Relaxed structures from a DFT study of Pd on La's site in La2O3 (P-3m1)

They can include metastable forms and reference structures, such as a clean host or a free molecule. Learned potentials proposed many of the starting structures, and made any amorphous part.

A periodic cell (La23O36Pd, charge +1), relaxed in r2SCAN with forces of up to 0.11 eV/Å left:
60
Lattice="7.8705 0 -6.1266 -3.9353 6.8161 -6.1266 3.9353 6.8161 6.1266" pbc="T T T"
O 3.866 9.032 -8.593
O 1.882 5.838 -8.493
O 5.839 5.673 -8.304
La 3.841 4.56 -7.69
La 5.856 7.918 -7.676
La 1.986 7.941 -7.48
O 5.475 3.587 -6.177
O 3.859 6.901 -6.168
O 2.023 10.091 -6.159
O 0.159 6.813 -6.102
O 7.716 6.862 -6.133
O 5.743 10.2 -6.134
O 2.025 3.488 -6.014
O 7.041 0.746 -5.397
La 3.841 2.407 -4.673
La 5.818 12.363 -4.728
La -2.022 5.621 -4.584
La 5.834 5.643 -4.624
La 7.807 9.018 -4.61
La 1.891 5.664 -4.476
La 0.054 9.08 -4.547
La 3.904 9.079 -4.533
Pd 8.768 2.741 -4.218
O 7.827 4.53 -4.141
O -1.928 7.881 -4.067
O 7.802 11.307 -4.015
O -0.062 4.549 -3.851
O 5.835 7.911 -3.91
O 3.845 11.351 -3.919
O 3.875 4.608 -3.815
O 1.981 7.916 -3.807
O 4.001 2.231 -2.222
O 9.77 5.675 -2.156
O 7.797 9.06 -2.193
O -0.044 2.292 -2.091
O 5.931 5.639 -2.117
O -0.021 9.068 -2.128
O 3.936 9.126 -2.058
O 1.942 12.591 -2.083
O 1.899 5.613 -1.956
La 7.853 4.426 -1.615
La 3.961 4.538 -1.453
La 5.863 7.923 -1.5
La -0.013 11.322 -1.547
La 3.906 11.433 -1.499
La 1.947 1.221 -1.443
La 1.956 7.941 -1.412
La 9.781 7.994 -1.448
La -0.118 4.525 -1.345
O -0.039 13.432 -0.118
O 3.979 6.794 0.025
O 1.961 10.264 -0.001
O 2.016 3.34 0.197
O 7.872 6.949 0.192
La 2.007 5.681 1.538
La 5.914 5.799 1.558
La 3.89 9.133 1.566
O 1.944 7.954 2.13
O 3.999 4.566 2.193
O 5.856 8.044 2.235

A periodic cell (La23O36Pd, charge -2, atomic moments summing to 1 μB), relaxed in r2SCAN with forces of up to 0.19 eV/Å left:
60
Lattice="7.8705 0 -6.1266 -3.9353 6.8161 -6.1266 3.9353 6.8161 6.1266" pbc="T T T"
O 1.977 5.657 -8.325
O 5.928 5.706 -8.3
O 3.942 9.092 -8.125
La 1.961 7.926 -7.73
La 5.948 7.973 -7.7
La 3.953 4.522 -7.643
O 5.651 3.539 -6.278
O 0.038 6.706 -6.15
O 3.919 6.748 -6.094
O 5.997 10.189 -6.136
La 0.035 9.149 -4.656
La 3.943 9.076 -4.709
La 3.939 2.257 -4.587
La 5.826 5.65 -4.65
La -1.962 5.661 -4.624
La 1.932 5.675 -4.625
La 7.873 9.064 -4.628
La 5.968 12.517 -4.64
Pd 8.745 2.792 -4.14
O -1.879 7.887 -4.05
O 7.81 4.659 -4.008
O 5.891 7.932 -3.995
O 1.978 7.95 -4.009
O 3.984 11.349 -4.03
O 7.905 11.33 -3.953
O 5.735 1.043 -3.944
O -0.01 4.518 -3.887
O 3.883 4.525 -3.922
O 3.935 9.079 -2.262
O 1.926 5.693 -2.168
O 5.861 5.681 -2.188
O 9.799 5.717 -2.154
O 7.848 9.04 -2.191
O 0.043 9.086 -2.234
O 2.032 12.498 -2.201
O 0.002 2.274 -2.085
O 3.901 2.264 -2.097
La 7.837 4.566 -1.56
La 3.894 4.548 -1.492
La 5.881 7.95 -1.531
La 1.98 7.96 -1.535
La 3.963 11.335 -1.545
La 0.002 11.386 -1.529
La 1.92 1.099 -1.407
La -0.02 4.529 -1.405
La 9.84 7.987 -1.41
O 0.048 13.349 -0.156
O 5.878 3.473 0.04
O 2.105 3.555 -0.021
O 7.799 6.831 -0.044
O 0.031 6.894 -0.028
O 3.919 6.881 -0.015
O 2.023 10.172 -0.016
O 5.817 10.202 -0.01
La 1.971 5.713 1.532
La 5.955 5.7 1.501
La 3.939 9.095 1.535
O 3.97 4.612 2.162
O 1.987 7.978 2.241
O 5.888 7.963 2.23
